Computed values

Compound & Space group & System & Functional & Remark & Result & experiment \\
\hline
Cr₂CN & No. 166 & spins alternating (0001) planes & DFT-PBE & - & average volume per atom 8.8 Å³ per atom & - \\
MnS & No. 194 & at 20 GPa & DFT-PBE & - & average volume per atom 11.9 Å³ per atom & MnS (F-43m) at ambient pressure: volume 21.95 Å³/atom (diffraction) \\
Nb₂CN & No. 12 & - & vdW-DF-cx & - & density of states N(E) averaged over approximately E_F ± 0.2 eV 0.357 states/eV per atom & - \\
MnFe2Ni9 & P-3m1 & - & DFT-PBE & doubtful: it includes the strain energy of another functional's geometry & formation energy from the elements -0.09 eV/atom & - \\